Computed values

## MgIn2Se4 [I-42d]
PBE+D3(BJ) results
computed band gap: 1.09 eV

## Cu-Pt compound CuPt [P4/mmm], at 4.5 GPa
CHGNet 0.3.0 (machine-learned potential) results
mean atomic volume: 13.6 Å3/atom

## molybdenum sulfide MoS2, two-dimensional structure, +0.5% uniaxial strain along the shortest lattice vector
non-SCC DFTB+LJ (tight binding) results
remark: without LO-TO splitting
highest phonon wavenumber at q = 0 (without LO–TO splitting): 726 1/cm

## spinel Cr2CdSe4
GGA-PBE results
net magnetization: 0.86 μB per atom
experimental value: saturation moment per atom = 0.771 μB (spinel, 4 K)

## L12 PtNi3
EAM (force field) results
Voigt–Reuss–Hill shear modulus: 70.12 GPa
VRH Young's modulus: 189.4 GPa
elastic stiffness constant C11: 263.0 GPa
elastic stiffness constant C12: 185.1 GPa
elastic stiffness constant C44: 103.9 GPa
νH: 0.350

## sodium lithium sulfide Na5LiS6 [Amm2], (010)-plane biaxial strain: +2.4%
HSE06@PBE results
computed minimum direct band gap: 2.643 eV

## magnesium oxide MgO [P4_2/mnm]
rigid-ion Morse (force field) results
remark: without LO-TO splitting
highest phonon wavenumber at q = 0 (without LO–TO splitting): 679 1/cm
experimental value: MgO (rocksalt, Fm-3m): highest zone-centre phonon = 401 cm⁻¹ (powder, IR absorption)

## B2NP [P-6m2], at 3 GPa
SevenNet-l3i5+D3(BJ) (machine-learned potential) results
mean atomic volume: 11.0 Å3/atom

## iron selenide FeSe [Cmme]
HSE06 hybrid DFT results
largest local spin magnetic moment μ_spin: 3.066 μB

## ordered Hg0.5Zn0.5S0.5Te0.5 [P3m1]
revPBE results
Voigt–Reuss–Hill shear modulus: 16.80 GPa
VRH Young's modulus: 44.72 GPa
elastic stiffness constant C11: 67.82 GPa
elastic stiffness constant C12: 35.36 GPa
elastic stiffness constant C13: 28.13 GPa
elastic stiffness constant C33: 78.08 GPa

## CoAuSn8 [C222]
WC results
density of states within about 0.2 eV of the Fermi energy: 0.402 states/eV per atom

## ordered Mg0.5Cd0.5S [P3m1], under uniaxial strain of +4.5% in the [11-20] direction, other dimensions fixed
PBE+D4 results
computed minimum direct band gap: 1.828 eV

## ordered MoS0.5SeTe0.5 [P2_1/m]
r2SCAN+D3(BJ) results
a: 5.738 Å
unit cell dimension b: 3.326 Å
lattice parameter c: 13.56 Å
density ρ: 6.550 g cm⁻³
mean NN distance: 2.492 Å
conventional-cell β: 93.17 °

## Cu-Ag-Al compound Cu2AgAl [Fm-3m]
GGA-PBE results
mean atomic volume: 14.2 Å3/atom

## magnesium zinc oxide MgZn6O7 [Cm]
RPBE results
CBM effective mass: 0.19 m0

## GaInNSb [R3m]
rev-vdW-DF2 results
ΔHf: -0.11 eV per atom